merenskyite (palladium ditelluride), -3% isotropic strain within the (0001) plane by PBEsol → average volume per atom 23.3 Å³/atom [measured: unstrained PdTe2 (P-3m1): volume = 23.90 Å³/atom (113 K, diffraction)]
dolomite MgCaC2O6, -2.4% isotropic strain within the (0001) plane by r2SCAN+rVV10 → average volume per atom 10.3 Å³/atom [measured: unstrained MgCaC2O6 (R-3): volume = 10.67 Å³/atom (297 K, diffraction)]